Calculations on Cr<sub>3</sub>Ge [No. 223] with r²SCAN yield a lattice constant a of 4.546 Å. Measurements on Cr3Ge (Pm-3n) find a = 4.63 Å (X-ray powder diffraction).
With GGA-PBEsol, we obtain for a neutral vacant Ir site (Va<sub>Ir</sub>) (9-fold site) in Ir<sub>3</sub>Sc<sub>5</sub> [No. 2] (Sc-rich case, periodic cell with 32 atoms) a ΔE<sub>f</sub> of 0.47 eV.
Calculations on Pb substituting for Ag (site 1 of 3) in Pd2Ag5 [C2/m] (1 in 20) with GGA-PBEsol yield a substitutional energy of 0.00 eV.
With WC, we obtain for the (11-20) surface of ZnIn4P4S [R3m] (8.2 Å film) an electron affinity (EA) of 3.84 eV.
Calculations on Hf<sub>2</sub>KLaO<sub>6</sub> [No. 12] with r²SCAN yield an average distance from Hf to its 5 nearest neighbors of 2.030 Å.
With PBE0@PBE, we obtain for a 2D sheet of Ge<sub>5</sub>S<sub>6</sub>Sn (remark: doubtful) an electron affinity (EA) of 2.75 eV.
Calculations on a neutral Os interstitial in YOs2Si2 [I4/mmm] (25-atom cell, from the pure elements) with r²SCAN yield a ΔE<sub>f</sub> of 4.07 eV.
With optPBE-vdW, we obtain for a neutral vacant O site (Va<sub>O</sub>) (next to 3 Co and 1 Ni) in inverse spinel Co<sub>2</sub>NiO<sub>4</sub> [No. 74] (periodic cell with 28 atoms) (remark: doubtful) a N(E) within ~0.4 eV of E<sub>F</sub> of 0.599 states/eV per atom, a spin polarization near the Fermi level of -54.19 %, a cell spin magnetic moment of 7.997 Bohr magnetons and a largest single-site spin moment (m<sub>max</sub>) of 2.366 Bohr magnetons.
With r²SCAN, we obtain for a neutral Cd self-interstitial (Cd<sub>i</sub>) in Cd<sub>6</sub>S<sub>5</sub>Se [No. 10] (48-atom cell, μ<sub>i</sub> = μ<sub>i</sub>(pure element)) a ΔE<sub>f</sub> of 1.92 eV.
Calculations on a neutral As-on-Sb antisite (next to 4 In) in InAlAsSb [P3m1] (32-atom cell) with r²SCAN yield an average outward movement of the atoms coordinating the defect site of -0.120 Å and a maximum atomic displacement in the host lattice of 0.146 Å.
Calculations on a (010)-oriented surface of ordered CdSe<sub>0.6</sub>Te<sub>0.4</sub> [No. 160] (film thickness 4.4 Å) with PET-MAD-S 1.6 (machine-learned potential) yield a surface energy per unit area of 0.26 J/m^2.
With r²SCANh, we obtain for a neutral vacant P site (Va<sub>P</sub>) (next to 4 Al) in ordered Ga<sub>0.25</sub>Al<sub>0.75</sub>P [No. 38] (periodic cell with 32 atoms) a theoretical widest DOS gap near the Fermi level E<sub>F</sub> of 1.153 eV, a theoretical occupied-unoccupied gap of 0.552 eV, a cell spin magnetic moment of 1 Bohr magnetons and a largest single-site spin moment (m<sub>max</sub>) of 0.090 Bohr magnetons.
Calculations on the (10-10) surface of Zr2Fe3Si [P63/mmc] (4.3 Å film) with r²SCAN yield a N(E) within ~0.2 eV of E<sub>F</sub> of 0.982 states/eV per atom, a spin polarization near the Fermi level of -22.88 % and a largest single-site spin moment (m<sub>max</sub>) of 2.753 Bohr magnetons.
Calculations on a (010)-oriented surface of CuTe<sub>3</sub>TiTl [No. 11] (film thickness 5.8 Å) with r²SCAN+SOC (remark: doubtful: it includes the strain energy of another functional's geometry) yield a surface energy per unit area of 0.40 J/m^2.
With HSEsol+SOC, we obtain for LaRu<sub>3</sub>Ta<sub>2</sub> [No. 123] a theoretical energy band gap of 0.00 eV.
With GGA-PBEsol, we obtain for F substituting for O (next to 4 Mg and 2 Ni) in MgNiO2 [Pmmm] (1 in 24) a substitutional energy of 0.34 eV.
With HSE, we obtain for Ga4SnSb2S [Fmm2] a formation enthalpy of -0.21 eV per atom.
Calculations on Sb substituting for S (2-fold site) in NaBS2 [R-3c] (1 in 24) with r²SCAN+D3(BJ)-ATM yield a cell spin magnetic moment of 1 Bohr magnetons and a largest single-site spin moment (m<sub>max</sub>) of 0.183 Bohr magnetons.
With HSE, we obtain for a film, in (110) orientation, of Al<sub>5</sub>Fe<sub>4</sub>Ir (slab thickness of about 8 Å) a N(E) within ~0.2 eV of E<sub>F</sub> of 0.166 states/eV per atom, a spin polarization near the Fermi level of 22.56 % and a largest single-site spin moment (m<sub>max</sub>) of 3.012 Bohr magnetons.
Calculations on hP12-B<sub>2</sub>W [No. 194] with HISS yield a N(E) within ~0.4 eV of E<sub>F</sub> of 0.205 states/eV per atom.
With HSEsol, we obtain for AgBPt<sub>2</sub> [No. 11] a N(E) within ~0.2 eV of E<sub>F</sub> of 0.182 states/eV per atom.
Calculations on AgAlTe<sub>2</sub> [No. 122] with r²SCAN+D3(BJ) yield a volume of 30.1 Å³ per atom. In the lab, it shows a volume of 29.31 Å³/atom (diffraction).
Calculations on Al<sub>3</sub>In<sub>3</sub>S<sub>2</sub>Te<sub>4</sub> [No. 8] with PET-MAD-S 1.6 (machine-learned potential) (remark: doubtful: it includes the strain energy of another functional's geometry) yield a formation enthalpy of -0.57 eV per atom.
Calculations on a neutral Sr vacancy (12-fold site) in Sr6ZnIn [C2/m] (32-atom cell) with BEEF-vdW (remark: doubtful: the average over energy may be far from the value at the Fermi level itself, and can even change the other way) yield a N(E) within ~0.4 eV of E<sub>F</sub> of 0.991 states/eV per atom.